DFT results

LDA run on rhombohedral Ca2AsPS6 in R3, No. 146, +0.5% biaxial strain in the (0001) plane finished: atomic volume = 22.6 A^3/atom
r²SCAN+D3(BJ) run on rhombohedral Zn3Hg2Se4Te in R3m, No. 160, at 4 GPa finished: atomic volume = 24.5 A^3/atom
rigid-ion Morse (force field) run on rutile SnO2 in P42/mnm, No. 136, +1.2% uniaxial strain along [100] finished: atomic volume = 12.0 A^3/atom [experiment: unstrained SnO2 (P42/mnm): volume = 11.91 Å³/atom (diffraction)]
LDA run on rhombohedral CuAuF6 in R-3, No. 148 finished: atomic volume = 12.6 A^3/atom
r²SCAN+SOC run on trigonal Lu3TeS2 in P-3m1, No. 164 finished: atomic volume = 21.7 A^3/atom
GGA-PBEsol run on trigonal Cu2Ca3 in P-3m1, No. 164 finished: atomic volume = 25.7 A^3/atom
HSE run on Ag2Se in Cmcm finished: atomic volume = 24.5 A^3/atom [experiment: Ag2Se (P212121): volume = 19.80 Å³/atom (diffraction)]
GGA-PBEsol run on rhombohedral LaCsSe2 in R-3m, No. 166 finished: atomic volume = 34.9 A^3/atom
PET-OMat-S (machine-learned potential) run on Mg2Zn3Se3TeS in Cm finished: atomic volume = 25.3 A^3/atom
GFN1-xTB (tight binding) run on orthorhombic SnGe in Pmm2, No. 25 finished: atomic volume = 28.3 A^3/atom
HSE06+D3(BJ) run on monoclinic GaIn3Se3S in Cm, No. 8, +1.5% uniaxial strain along [001] finished: atomic volume = 26.5 A^3/atom
TM run on monoclinic Ti2HfBa3P6 in C2/m, No. 12 finished: atomic volume = 22.8 A^3/atom
r²SCAN run on trigonal TlAgGeF6 in P312, No. 149, -3% biaxial strain in the (0001) plane finished: atomic volume = 17.7 A^3/atom
HISS run on rhombohedral CdMg3Ge8 in R-3m, No. 166 finished: atomic volume = 21.2 A^3/atom
r²SCAN+SOC run on hexagonal ZrScN in P-6m2, No. 187, -0.75% biaxial strain in the (11-20) plane finished: atomic volume = 15.7 A^3/atom
PET-OMat-S (machine-learned potential) run on tetragonal InNb5 in P4/mmm, No. 123, +3.6% biaxial strain in the (001) plane finished: atomic volume = 19.6 A^3/atom
r²SCAN run on Mg3ZnSi2O8 in Cm, +1% uniaxial strain along [001] finished: atomic volume = 8.8 A^3/atom
MACE-MPA-0 (machine-learned potential) run on Sr2IrRhN2 in Pmmm finished: atomic volume = 18.6 A^3/atom
rVV10 run on orthorhombic NiGe in Pnma, No. 62 finished: atomic volume = 14.1 A^3/atom [experiment: volume = 13.40 Å³/atom (diffraction)]
r²SCAN+rVV10 run on beta-Sn, +0.5% uniaxial strain along [100] finished: atomic volume = 27.2 A^3/atom [experiment: unstrained Sn (I41/amd): volume = 27.06 Å³/atom (298 K, diffraction)]
TM run on LaYO2Te in I4mm finished: atomic volume = 20.4 A^3/atom
r²SCAN run on monoclinic SnGa2Ag4Sr2Si in C2, No. 5 finished: atomic volume = 22.4 A^3/atom
GGA-PBEsol run on ZrTiW in Imma finished: atomic volume = 18.1 A^3/atom
GGA-PBEsol run on trigonal YLaO3 in P-3m1, No. 164, -1% uniaxial strain along [0001] finished: atomic volume = 14.5 A^3/atom